{"formula": "K2MoBr4F2", "sg": "Fmmm", "xc": "r2SCAN+U+rVV10", "nearest neighbours (Mo–F) [Å]": 1.91, "nearest neighbours (Mo–Br) [Å]": 2.56, "nearest neighbours (K–Br) [Å]": 3.36}
{"formula": "SbZr", "sg": "P63/mmc", "xc": "r2SCAN+rVV10", "states at the Fermi level per eV per atom of its element (Zr 4d)": 0.71, "states at the Fermi level per eV per atom of its element (Sb 5s)": 0.003, "states at the Fermi level per eV per atom of its element (Sb 5p)": 0.042}
{"formula": "CeCl8Rb2", "sg": "C2/m", "xc": "r2SCAN+rVV10", "band centre from the valence band top (filled shells, Cl 3p) [eV]": -1.44}
{"formula": "Ag3FrO2", "sg": "P-3m1", "xc": "r2SCAN+rVV10", "energy above hull [meV/atom]": 73, "density [g/cm³]": 6.67, "formation energy with spin-orbit coupling [eV/atom]": -0.437}
{"formula": "CeRhSb", "sg": "Pnma", "xc": "r²SCAN", "permittivity at 633 nm (ε1)": 6.2, "permittivity at 633 nm (ε2)": 17}
{"formula": "Ag2InMg", "sg": "P63/mmc", "xc": "r²SCAN", "states at the Fermi level per eV per atom of its element (Ag 4d)": 0.039, "states at the Fermi level per eV per atom of its element (In 5s)": 0.064, "states at the Fermi level per eV per atom of its element (In 5p)": 0.54}
{"formula": "CoZn", "sg": "Pmma", "xc": "r²SCAN", "permittivity at 633 nm (ε1)": -6.1, "permittivity at 633 nm (ε2)": 20}
{"formula": "Fe2ScZr6", "sg": "C2/m", "xc": "r²SCAN", "electrons per atom (filled shells, Sc 3d)": 1.7, "band centre from the Fermi level (filled shells, Sc 3d) [eV]": -1.43, "electrons per atom (filled shells, Zr 4d)": 3.2, "band centre from the Fermi level (filled shells, Zr 4d) [eV]": -1.66, "electrons per atom (filled shells, Fe 3d)": 6.9, "band centre from the Fermi level (filled shells, Fe 3d) [eV]": -1.81}
{"formula": "Br4CsSc", "sg": "C2/c", "xc": "HSE06", "calculated band gap [eV]": 4.24}
{"formula": "NiRhZr2", "sg": "P21/m", "xc": "r²SCAN", "nearest neighbours (Zr–Ni) [Å]": 2.69, "nearest neighbours (Zr–Rh) [Å]": 2.71}
{"formula": "FeO9Sb2Sr3", "sg": "C2/m", "xc": "r2SCAN+U", "electrons per atom (filled shells, Fe 3d)": 6.1, "band centre from the Fermi level (filled shells, Fe 3d) [eV]": -3.60, "electrons per atom (filled shells, Sb 5s)": 0.6, "band centre from the Fermi level (filled shells, Sb 5s) [eV]": -10.21, "electrons per atom (filled shells, Sb 5p)": 1.1, "band centre from the Fermi level (filled shells, Sb 5p) [eV]": -6.89}
{"formula": "Mg2Rh3In2", "sg": "R-3m", "xc": "r²SCAN", "nearest neighbours (Mg–Rh) [Å]": 2.66, "nearest neighbours (Rh–In) [Å]": 2.66}
{"formula": "MgPdZr4", "sg": "P4/mmm", "xc": "r²SCAN", "quadrupole coupling size (Pd) [MHz]": 116, "highest NQR line (Pd) [MHz]": 34.9}
{"formula": "InS4SnZn", "sg": "Imma", "xc": "r²SCAN", "resistivity times mean free path along worst axis [×10⁻¹⁶ Ω m²]": 44.2}
{"formula": "La2NiMnO6", "sg": "Fm-3m", "xc": "r2SCAN+U", "magnetisation [T]": 0.51, "experimental value": "La2NiMnO6 (P21/c): saturation moment per atom = 0.439 μB (polycrystal, 5 K, magnetization up to 5 T)"}
{"formula": "Ag2Ca3P4Sn2", "sg": "P-3m1", "xc": "HSE06", "calculated band gap with spin-orbit coupling [eV]": 0.00}
{"formula": "As2CaO7Sr", "sg": "P-1", "xc": "r²SCAN", "elastic constant (C44) [GPa]": 28.9, "elastic constant (C55) [GPa]": 40.7, "elastic constant (C66) [GPa]": 27.0, "elastic constant (C14) [GPa]": -0.9, "elastic constant (C15) [GPa]": -4.5, "elastic constant (C16) [GPa]": -2.9}
{"formula": "GdO4Pd2", "sg": "I41/a", "xc": "r²SCAN", "volume [Å³/atom]": 12.1}
{"formula": "La2Pd2Si", "sg": "Immm", "xc": "r²SCAN", "volume [Å³/atom]": 22.3}
{"formula": "C8H11N5O3", "sg": "P-1", "xc": "r2SCAN + spin-orbit coupling", "valence spin splitting [meV]": 0.00, "valence spin splitting coefficient α [eV Å]": 0.00, "conduction spin splitting [meV]": 0.00, "conduction spin splitting coefficient α [eV Å]": 0.00}
{"formula": "Co4Y5Zr4", "sg": "I4/m", "xc": "r²SCAN", "magnetisation [T]": 0.13, "spin polarisation at Fermi level [%]": 20}
{"formula": "Be2Re", "sg": "P63/mmc", "xc": "r²SCAN", "electrons per atom (filled shells, Re 5d)": 5.8, "band centre from the Fermi level (filled shells, Re 5d) [eV]": -3.75}
{"formula": "F8Na2SrU", "sg": "I-4m2", "xc": "r2SCAN+U", "nearest neighbours (U–F) [Å]": 2.30, "nearest neighbours (Na–F) [Å]": 2.45, "nearest neighbours (Sr–F) [Å]": 2.47}
{"formula": "La2CoGa10", "sg": "I4/mmm", "xc": "r²SCAN", "wavelength (dip in reflectance) [nm]": 450, "reflectance (dip in reflectance) [%]": 54}